DFT results

Calculations on a Ge_{As} center (6-fold site) in BaAs2O6 [C2/c] (1 out of 8) with HSE06 (remark: doubtful: a hybrid seldom loses a moment, so this one has probably kept a false state from its start) yield a calculated widest gap near the Fermi level of 4.761 eV, a calculated gap between filled and empty levels of 0.000 eV, a net spin moment of the cell of 0.000 μB and a largest spin moment on one atom of 0.122 μB. Calculations on Pb substituting for Ga in Cu2Ga2SeTe3 [C2] (1 in 8) with HSE06 yield a calculated widest gap near the Fermi level of 0.343 eV and a calculated gap between filled and empty levels of 0.000 eV. Calculations on YCoF5 [C2/c] with HSE12 yield a calculated widest gap near the Fermi level of 6.235 eV, a calculated gap between filled and empty levels of 6.235 eV and a largest spin moment on one atom of 2.803 μB. Calculations on a Br_{S} center (site 1 of 3) in orpiment (As2S3) (1 out of 24) with r2SCAN+D3(BJ) yield a calculated widest gap near the Fermi level of 1.306 eV and a calculated gap between filled and empty levels of 0.000 eV. When undoped As2S3 (monoclinic, P21/c) is measured, the band gap is 2.5 eV. With HSE06, we obtain for M-type TaLuO4 a calculated widest gap near the Fermi level of 5.666 eV and a calculated gap between filled and empty levels of 5.666 eV. With HSEsol, we obtain for Mn substituting for Sc in CaScAuTe3 [P21/m] (1 in 4) (remark: doubtful: the moment doesn't fit the electron count, so bands are partly filled on this k-mesh) a calculated widest gap near the Fermi level of 0.449 eV, a calculated gap between filled and empty levels of 0.000 eV, a net spin moment of the cell of 4.75 μB and a largest spin moment on one atom of 4.556 μB. Calculations on C substituting for S in InS [Pnnm] (6.25% C) with HISS (remark: doubtful) yield a calculated widest gap near the Fermi level of 1.493 eV. Measurements on undoped InS (orthorhombic, Pnnm) find a band gap of 2.07 eV (4.2 K). With CAM-B3LYP, we obtain for a Zn_{Mg} center (next to 3 Se and 1 Te) in Cd4Mg2Se3Te3 [Cm] (1 out of 6) a calculated widest gap near the Fermi level of 3.772 eV and a calculated gap between filled and empty levels of 3.772 eV. With r²SCAN, we obtain for a Ga_{Hg} center in HgAg2SiS4 [Pmn21] (1 out of 4) a calculated widest gap near the Fermi level of 0.587 eV and a calculated gap between filled and empty levels of 0.000 eV. With revM06, we obtain for a Cu_{Ag} center in GaHg2AgS4 [I-42m] (1 out of 4) a calculated widest gap near the Fermi level of 2.654 eV and a calculated gap between filled and empty levels of 2.654 eV. Calculations on a Bi_{Zr} center in PbZrSr2O6 [P21/c] (1 out of 4) with HSE06 (remark: doubtful: the cell isn't fully relaxed) yield a calculated widest gap near the Fermi level of 1.744 eV, a calculated gap between filled and empty levels of 0.499 eV, a net spin moment of the cell of 1 μB and a largest spin moment on one atom of 0.152 μB. Calculations on I substituting for Se (next to 3 Ti) in TiSn2S2Se4 [P-3m1] (1 in 16) with HSE06+D3(BJ) yield a calculated widest gap near the Fermi level of 0.533 eV and a calculated gap between filled and empty levels of 0.000 eV. With r2SCAN-L, we obtain for AsS2 [P21] a calculated widest gap near the Fermi level of 1.374 eV and a calculated gap between filled and empty levels of 1.374 eV. With HSE06, we obtain for a neutral S_{Te} center (site 3 of 5) in Cd5MgSTe5 [P3m1] (supercell of 36 atoms) a calculated widest gap near the Fermi level of 1.427 eV and a calculated gap between filled and empty levels of 1.427 eV. Calculations on Al3Ga3InSb7 [P1] with HSE06 yield a calculated widest gap near the Fermi level of 1.195 eV and a calculated gap between filled and empty levels of 1.195 eV. With HSE06, we obtain for a Li_{Zn} center (site 3 of 5) in Zn5CdS3Se3 [Cm] (1 out of 15) a calculated widest gap near the Fermi level of 2.522 eV and a calculated gap between filled and empty levels of 0.000 eV. With PBEsol, we obtain for a neutral Sc-on-Zn antisite in ScZnCrO4 [Imma] (28-atom cell) a calculated widest gap near the Fermi level of 1.367 eV and a calculated gap between filled and empty levels of 0.000 eV. Calculations on a Te_{S} center (4-fold site) in Bi2OS2 [P4/nmm] (25% Te substitution) with GLLB-SC (remark: doubtful) yield a calculated widest gap near the Fermi level of 1.166 eV and a calculated gap between filled and empty levels of 1.166 eV. Experimentally, undoped Bi2OS2 (tetragonal layered, CeOBiS2 type, P4/nmm) has a band gap of 0.99 eV (powder, diffuse reflectance). Calculations on a Ti_{Lu} center (7-fold site) in TaLu3O7 [C2221] (1 out of 12) with HSE06 yield a calculated widest gap near the Fermi level of 2.585 eV, a calculated gap between filled and empty levels of 2.585 eV, a net spin moment of the cell of 1 μB and a largest spin moment on one atom of 0.740 μB. Calculations on Cu3AsS4 [Pmn21] with r2SCAN+rVV10 yield a calculated widest gap near the Fermi level of 0.952 eV and a calculated gap between filled and empty levels of 0.183 eV. When it is measured, the band gap is 1.24 eV. With rev-vdW-DF2, we obtain for a neutral Sn_{Cl} center in SnClI [Pnma] (supercell of 24 atoms) a calculated widest gap near the Fermi level of 0.863 eV and a calculated gap between filled and empty levels of 0.000 eV. Calculations on a Co_{Hf} center in cotunnite HfO2 [Pnma] (12.5% Co substitution) with vdW-DF-C09 (remark: doubtful: the cells may be in different spin or electronic states, so their differences needn't come from the stated change) yield a calculated widest gap near the Fermi level of 2.240 eV and a calculated gap between filled and empty levels of 0.062 eV. When undoped HfO2 (amorphous) is measured, the band gap is 5.7 eV (electron energy loss spectroscopy). With LAK, we obtain for a Nb_{Ag} center in chalcopyrite GaAgTe2 (12.5% Nb substitution) a calculated widest gap near the Fermi level of 0.515 eV and a calculated gap between filled and empty levels of 0.015 eV. Experimentally, undoped GaAgTe2 (I-42d) has a band gap of 1.32 eV. Calculations on 1T-TiS2 with HSE03 yield a calculated widest gap near the Fermi level of 0.434 eV and a calculated gap between filled and empty levels of 0.434 eV. In experiments on TiS2 (P-3m1), the optical gap is 0.7 eV (C6, 298 K, Ti1+xS2, x near 0). With B3LYP, we obtain for a neutral V_{Pd} center in PdNa2H4 [I4/mmm] (supercell of 28 atoms) a calculated widest gap near the Fermi level of 3.160 eV and a calculated gap between filled and empty levels of 3.160 eV. With DD-r2SCANH, we obtain for a C_{N} center in CeLi2N2 [P-3m1] (1 out of 12) a calculated widest gap near the Fermi level of 1.482 eV, a calculated gap between filled and empty levels of 0.000 eV, a net spin moment of the cell of 1 μB and a largest spin moment on one atom of 0.305 μB. Calculations on a Zn_{Cu} center in CuNaKAs [P21/m] (1 out of 8) with AM05 yield a calculated widest gap near the Fermi level of 0.693 eV and a calculated gap between filled and empty levels of 0.000 eV. With r2SCAN+D3(BJ), we obtain for a Te_{S} center (site 1 of 5) in PtSn3S5Se3 [Pm] (1 out of 10) a calculated widest gap near the Fermi level of 0.829 eV and a calculated gap between filled and empty levels of 0.829 eV. With SCAN+rVV10, we obtain for a neutral Al_{Ga} center (site 2 of 3) in Al4Ga3InN8 [P1] (supercell of 32 atoms) a calculated widest gap near the Fermi level of 2.373 eV and a calculated gap between filled and empty levels of 2.373 eV. With r²SCAN, we obtain for Sn substituting for Ca in CaGeO3 perovskite [Pnma] (1 in 8) a calculated widest gap near the Fermi level of 1.382 eV and a calculated gap between filled and empty levels of 1.142 eV. Calculations on Ti substituting for P in AgCu2PS4 [Pmn21] (1 in 4) with HSE06 yield a calculated widest gap near the Fermi level of 2.318 eV and a calculated gap between filled and empty levels of 0.000 eV. Calculations on a Se_{Te} center in AgScTe2 [P-3m1] (5.56% Se substitution) with r²SCAN yield a calculated widest gap near the Fermi level of 0.511 eV and a calculated gap between filled and empty levels of 0.511 eV.